DFT results

rhombohedral ordered In0.5Ga0.5AlO3 [R3, rhombohedral] was studied in PBE, where its volume per atom equals 10.1 Å³/atom. Within r2SCAN+D4, MgAg [R-3m] is found to have a calculated VBM–CBM gap of 0.00 eV. Measurements on MgAg (Pm-3m) find a band gap of 0 eV (metallic, no gap). Within WC, tetragonal CaMnSn [P4/nmm, tetragonal] (remark: not the ground state; doubtful: it includes the strain energy of another functional's geometry) is found to have an enthalpy of formation of -0.22 eV per atom. monoclinic ZrPdS4 [P2/m, monoclinic] was studied in revTPSS (remark: doubtful: it includes the strain energy of another functional's geometry), where its enthalpy of formation equals -0.79 eV per atom. Within PBE, orthorhombic TiSiO4 [Pmma, orthorhombic] (remark: without LO-TO splitting) is found to have a maximum zone-center phonon frequency (no LO-TO splitting) of 1128 cm⁻¹. OsPAs [Pmn21] (at 8 GPa) was studied in PBE, where its frequency of the lowest Γ-point optical mode (negative values denote imaginary frequencies) equals 138.6 cm⁻¹. cubic Ag2S [Fm-3m, cubic] was studied in rSCAN (remark: doubtful), where its frequency of the lowest Γ-point optical mode (negative values denote imaginary frequencies) equals 39.97 cm⁻¹. monoclinic ordered W0.5Mo0.5SSe [Cm, monoclinic] (-1.5% equibiaxial strain in (100)) was studied in PBE+D3(BJ), where its reciprocal of the direction-averaged inverse hole effective mass equals 0.871 m_e, its E_strain equals 7.042 meV atom⁻¹ and its average in-plane stress (σxx + σyy)/2 (tensile > 0) equals -4.015 GPa. hexagonal Sc6FeSb2 [P-62m, hexagonal] (-1% equibiaxial strain in (0001)) was studied in r2SCAN+rVV10, where its mean density of states in a window of roughly ±0.2 eV centred on EF equals 0.887 states/eV per atom. InGaCuO4 [R3m] (-2% uniaxial strain along [0001]) was studied in PBEsol, where its a-axis length equals 3.407 Å, its c-axis length equals 24.07 Å, its mass per unit volume equals 6.425 g/cm³, its average nearest-neighbor distance ⟨dNN⟩ equals 1.958 Å, its d_min(In–first shell) equals 2.174 Å and its maximum first-shell bond length around indium equals 2.245 Å. tetragonal ordered SnHf0.5Ti0.5O3 [I4mm, tetragonal] was studied in HSEsol, where its calculated VBM–CBM gap equals 2.28 eV. hexagonal Be5Hf [P6/mmm, hexagonal] ([1-100]–[0001] shear strain: +1.5%) was studied in PBEsol, where its mean density of states in a window of roughly ±0.2 eV centred on EF equals 0.225 states/eV per atom, its E_strain equals 1.132 meV atom⁻¹ and its τ_shear equals 2.494 GPa. Within BLYP, tetragonal CoNiAl2 [P4/mmm, tetragonal] is found to have a mean density of states in a window of roughly ±0.2 eV centred on EF of 0.510 states/eV per atom, a Fermi velocity averaged over the Fermi surface of 4.512 10⁵ m/s, a spin polarization around the Fermi energy of 13.43 % and a maximum atom-resolved spin moment of 0.447 μB. Within WC, monoclinic HfTi2SnS8 [C2/m, monoclinic] (remark: doubtful: it includes the strain energy of another functional's geometry) is found to have an enthalpy of formation of -1.12 eV per atom. Within PBEsol, cubic Ca2PbZrO6 [Fm-3m, cubic] is found to have a frequency of the lowest Γ-point optical mode (negative values denote imaginary frequencies) of -239.2 cm⁻¹. Within PET-OMat-S (machine-learned potential), LiAg3 [P63/mmc] (+1% biaxial strain in the (0001) plane) is found to have an E_strain of 1.146 meV atom⁻¹ and an average in-plane stress (σxx + σyy)/2 (tensile > 0) of 1.014 GPa. GeSiO4 [P21] was studied in PBEsol, where its volume per atom equals 14.6 Å³/atom. Within SevenNet-0+D3(BJ) (machine-learned potential), monoclinic CdP2 [P2_1/c, monoclinic] is found to have an enthalpy of formation of -0.08 eV per atom. Within BLYP, hexagonal W2CO [P-6m2, hexagonal] is found to have a mean density of states in a window of roughly ±0.2 eV centred on EF of 0.510 states/eV per atom and a Fermi velocity averaged over the Fermi surface of 5.344 10⁵ m/s. Within PBEsol, trigonal ordered MgS0.5Te0.5 [P3m1, trigonal] is found to have an a-axis length of 4.293 Å, a c-axis length of 13.80 Å, a mass per unit volume of 3.141 g/cm³, an average nearest-neighbor distance ⟨dNN⟩ of 2.553 Å, a d_min(Te–first shell) of 2.711 Å and a maximum first-shell bond length around tellurium of 2.806 Å. Within PBE, orthorhombic Ge2N2O [Cmc2_1, orthorhombic] ((100)-plane biaxial strain: +2.4%, cell clamped out of plane) is found to have an average nearest-neighbor distance ⟨dNN⟩ of 1.825 Å, a d_min(O–first shell) of 1.797 Å and a maximum first-shell bond length around oxygen of 1.797 Å. WSeTe [P-6m2] was studied in PBE, where its calculated VBM–CBM gap equals 0.71 eV. Within GW (G₀W₀@PBE), hexagonal BN [P-6m2, hexagonal] (+3% equibiaxial strain in (0001)) is found to have a calculated min. direct gap of 5.775 eV. As measured, BN (hexagonal layered, P63/mmc) has a smallest direct gap of 6.36 eV (film, 300 K, photocurrent excitation spectroscopy). tetragonal LuScO2Br2 [P4mm, tetragonal] was studied in PBE0, where its calculated min. direct gap equals 5.934 eV. Within r2SCAN, tetragonal HfNbN2 [P4/mmm, tetragonal] is found to have an elastic stiffness c33 of 602.6 GPa, an elastic stiffness c44 of 106.8 GPa, a Voigt-Reuss-Hill Poisson ratio ν_VRH of 0.294, a polycrystalline P-wave velocity of 6.705 km/s, a transverse wave speed cT in a polycrystalline solid of 3.624 km/s and a Debye temperature from elastic constants of 537.5 K. Within LDA, orthorhombic SnPbSi2Ge4 [Fmm2, orthorhombic] (-4.5% equibiaxial strain in (001)) is found to have a volume per atom of 22.9 Å³/atom. YSc2N3 [I4/mmm] (+0.8% biaxial strain in the (001) plane) was studied in rev-vdW-DF2 (remark: without LO-TO splitting), where its maximum zone-center phonon frequency (no LO-TO splitting) equals 583 cm⁻¹. vacancy-ordered double perovskite Rb2SnCl6 [Fm-3m] was studied in PBE+D3, where its enthalpy of formation equals -1.68 eV per atom. When it is measured, the formation enthalpy is -1529 kJ/mol (single crystal, 298 K). tetragonal ordered Ba0.5Sr0.5HfO3 [P4/mmm, tetragonal] ([110]–[001] shear strain: +3.6%) was studied in rev-vdW-DF2, where its conduction-band effective mass equals 0.45 m_e. Within PBEsol, HgInSnO4 [Pmc21] is found to have an enthalpy of formation of -1.20 eV per atom. NbCu [P-6m2] was studied in PBE, where its mean density of states in a window of roughly ±0.2 eV centred on EF equals 0.775 states/eV per atom and its Fermi velocity averaged over the Fermi surface equals 5.113 10⁵ m/s. Within PBE, rhombohedral ordered Si0.5Ge0.125Sn0.375 [R3m, rhombohedral] is found to have a calculated VBM–CBM gap of 0.00 eV.